Computed values

formula, space group, case, method, remark, calculated E_gap [eV], lab value
Al2BP2As, I-4m2, "(100) surface, 7.3 Å film", PBEsol+D3, doubtful: the gap is so narrow that the bands may be crossed or inverted, 0.06, -
RbAlSbH, R3m, -, sX-LDA, -, 1.98, -
Ru₃VTe₆, "R3̄, #148", -, BEEF-vdW, -, 0.00, -
Hg₂SSe(1 1 0), "I4̄2d, #122", film thickness 10.6 Å, HISS, -, 1.42, -
NiCo₃(1 0 0), "I4/mmm, #139", film thickness 7.0 Å, hybrid DFT (HSE06), -, 0.00, -
Ta2Fe3Co, -, "(10-10) film, about 12 Å thick (on the ordered crystal's own axes), with Ru for the outermost Fe", HSE03, -, 0.00, -
Rb₂H₂Te, "C2/c, #15", -, hybrid DFT (HSE06), -, 3.83, -
WPt2, Cmcm, -, DFT (PBEsol), -, 0.00, -
In₂PdSc, "C2/m, #12", -, hybrid DFT (HSE06), -, 0.00, -
TiTaSe4, P-1, -, rev-vdW-DF2, -, 0.00, -
ZnCsAs, "P6̄m2, #187", -, HISS+SOC, -, 1.20, -
Ta3MoSi2, Fmm2, "(110) surface, 4.3 Å film", DFT (r2SCAN), -, 0.00, -
Ga₂Cu₄Au₅(1 0 0), "C2/m, #12", film thickness 12.8 Å, hybrid DFT (HSE06), -, 0.00, -
SiSbSe₃, "R3̄, #148", -, HSE06+D3(BJ), -, 0.84, -
SrSbS₂I(0 1 0), "P2₁/m, #11", film thickness 7.9 Å, HISS, -, 2.92, -
NbZrO₄(0 0 1), "C2/m, #12", film thickness 6.4 Å, hybrid DFT (HSE06), "doubtful: a missing or small moment may come from starting with too little spin, or none", 0.00, -
CuAlSSe, Cc, "(010) surface, 15.3 Å film", DFT (PBEsol), -, 1.42, -
HgMgO₂, "R3̄m, #166", -, revPBE0, -, 4.11, -
SnNiNb(1 1 0), "F4̄3m, #216", film thickness 6.3 Å, DFT (r2SCAN), -, 0.00, -
Ga₄AlBN₄Bi₂, "Cm, #8", -, HISS, -, 0.00, -
SnGa₂In(1 0 0), "P4/nmm, #129", film thickness 4.9 Å, hybrid DFT (HSE06), -, 0.00, -
SnSbTe3, P21/m, -, r2SCAN+rVV10, -, 0.00, -
SiBiTe₃, "P3̄1m, #162", "2D form, 1-layer", r2SCAN+D3(BJ), -, 1.74, bulk SiBiTe3 (R-3): band gap = 0.25 eV (infrared absorption edge)
FeNaGe₂O₆ pyroxene(0 0 1), -, film thickness 7.9 Å, hybrid DFT (HSE06), not the ground state, 1.38, -